Simulation summary

AgBiSe [Pnma]; PET-MAD-S 1.6 (machine-learned potential) (remark: without LO-TO splitting); highest phonon wavenumber at q = 0 (without LO–TO splitting) 191 cm^-1
Mg8Cu2AlZn [P422], uniaxial strain ε = -1% along [001]; SevenNet-l3i5 (machine-learned potential) (remark: without LO-TO splitting); highest phonon wavenumber at q = 0 (without LO–TO splitting) 300 cm^-1
HfTiAl4 [F-43m]; PET-MAD-S 1.6 (machine-learned potential) (remark: without LO-TO splitting); highest phonon wavenumber at q = 0 (without LO–TO splitting) 531 cm^-1
Ta2Nb3V [R-3m]; PET-OMat-S (machine-learned potential) (remark: without LO-TO splitting); highest phonon wavenumber at q = 0 (without LO–TO splitting) 360 cm^-1
YAuOS [Cmme]; MACE-MPA-0+D3(BJ) (machine-learned potential) (remark: without LO-TO splitting); highest phonon wavenumber at q = 0 (without LO–TO splitting) 470 cm^-1
KLiMgS2 [I-4m2]; DFT (PBEsol) (remark: without LO-TO splitting); highest phonon wavenumber at q = 0 (without LO–TO splitting) 419 cm^-1
TlNbOBr4 [C2], at p = 1 GPa; r2SCAN+rVV10 (remark: without LO-TO splitting); highest phonon wavenumber at q = 0 (without LO–TO splitting) 679 cm^-1
ordered In0.2Ga0.6Al0.2N [R3m]; GFN1-xTB (tight binding) (remark: without LO-TO splitting); highest phonon wavenumber at q = 0 (without LO–TO splitting) 520 cm^-1
CaMn2P2 [P-3m1], uniaxial strain ε = -1.5% along [0001]; r2SCAN meta-GGA (remark: without LO-TO splitting); highest phonon wavenumber at q = 0 (without LO–TO splitting) 364 cm^-1
Th2N2Se [P-3m1]; r2SCAN meta-GGA (remark: without LO-TO splitting); highest phonon wavenumber at q = 0 (without LO–TO splitting) 490 cm^-1
TiGeO4 [I-4m2], (001) in-plane biaxial strain of +1.2%; DFT (PBEsol) (remark: without LO-TO splitting); highest phonon wavenumber at q = 0 (without LO–TO splitting) 712 cm^-1
KSnFI2 [P21/m], (001) in-plane biaxial strain of +3%, no out-of-plane cell relaxation; rVV10 (remark: without LO-TO splitting); highest phonon wavenumber at q = 0 (without LO–TO splitting) 372 cm^-1
W2MoGeC4 [P3m1]; DFT (PBEsol) (remark: without LO-TO splitting); highest phonon wavenumber at q = 0 (without LO–TO splitting) 734 cm^-1
RbMnSe2 [I-4m2]; HSE06 hybrid DFT (remark: without LO-TO splitting); highest phonon wavenumber at q = 0 (without LO–TO splitting) 241 cm^-1
Ag3NbS4 [P-43m]; PET-OMat-S+D3(BJ) (machine-learned potential) (remark: without LO-TO splitting); highest phonon wavenumber at q = 0 (without LO–TO splitting) 379 cm^-1
HfAg5 [P4/mmm], (001) in-plane biaxial strain of +2%; HSE06 hybrid DFT (remark: without LO-TO splitting); highest phonon wavenumber at q = 0 (without LO–TO splitting) 155 cm^-1
BaPt4Cd [F-43m]; DFT (PBEsol) (remark: without LO-TO splitting); highest phonon wavenumber at q = 0 (without LO–TO splitting) 206 cm^-1
beta1-Cu3Al, uniaxial strain ε = +0.75% along [111]; EAM (force field) (remark: without LO-TO splitting); highest phonon wavenumber at q = 0 (without LO–TO splitting) 396 cm^-1
HfCoCuSi2 [I-4m2]; MACE-MPA-0 (machine-learned potential) (remark: without LO-TO splitting); highest phonon wavenumber at q = 0 (without LO–TO splitting) 478 cm^-1
ordered GaP0.75Sb0.25 [Amm2]; r2SCAN meta-GGA (remark: without LO-TO splitting); highest phonon wavenumber at q = 0 (without LO–TO splitting) 360 cm^-1
SrCuAlSi2 [I-4m2]; MACE-MPA-0 (machine-learned potential) (remark: without LO-TO splitting); highest phonon wavenumber at q = 0 (without LO–TO splitting) 338 cm^-1
MgNb2S6 [C2/m]; r2SCAN meta-GGA (remark: without LO-TO splitting); highest phonon wavenumber at q = 0 (without LO–TO splitting) 500 cm^-1
InSbTe3 [R3m], +4.5% shear, axes [1-100] and [0001]; optB88-vdW (remark: without LO-TO splitting); highest phonon wavenumber at q = 0 (without LO–TO splitting) 158 cm^-1
ordered Rb0.5K0.5BrF [Cmcm], (100) in-plane biaxial strain of -1.5%; DFT (PBEsol) (remark: without LO-TO splitting); highest phonon wavenumber at q = 0 (without LO–TO splitting) 317 cm^-1
BaLi2SiTe3Se [Cm]; SevenNet-l3i5 (machine-learned potential) (remark: without LO-TO splitting); highest phonon wavenumber at q = 0 (without LO–TO splitting) 366 cm^-1
ordered CsGaBr0.5Cl2.5 [P1], (001) in-plane biaxial strain of +2%, no out-of-plane cell relaxation; DFT (PBEsol) (remark: without LO-TO splitting); highest phonon wavenumber at q = 0 (without LO–TO splitting) 354 cm^-1
In6AlAs6Sb [R3m], at p = 2 GPa; PET-MAD-S 1.6 (machine-learned potential) (remark: without LO-TO splitting); highest phonon wavenumber at q = 0 (without LO–TO splitting) 377 cm^-1
AlInGa2N2As2 [Pm], +3% biaxial strain in the (001) plane; r2SCAN meta-GGA (remark: without LO-TO splitting); highest phonon wavenumber at q = 0 (without LO–TO splitting) 555 cm^-1
2H-BaNiO3; r2SCAN meta-GGA (remark: without LO-TO splitting); highest phonon wavenumber at q = 0 (without LO–TO splitting) 648 cm^-1
Ni5Al3 [Cmmm], (010) in-plane biaxial strain of +3%, no out-of-plane cell relaxation; CHGNet 0.3.0 (machine-learned potential) (remark: doubtful: it relaxed to a cell whose proportions differ from the given one's by over 8%; without LO-TO splitting); highest phonon wavenumber at q = 0 (without LO–TO splitting) 294 cm^-1
In2STe2 [Imm2]; DFT (PBEsol) (remark: without LO-TO splitting); highest phonon wavenumber at q = 0 (without LO–TO splitting) 317 cm^-1
CaTi2O4-type MgAl2O4, uniaxial ε_[001] = +1%, ε_⊥ = 0; r2SCAN meta-GGA (remark: without LO-TO splitting); highest phonon wavenumber at q = 0 (without LO–TO splitting) 789 cm^-1 [experiment: unstrained MgAl2O4 (cubic spinel, Fd-3m): highest zone-centre phonon = 768 cm⁻¹ (single crystal, confocal Raman)]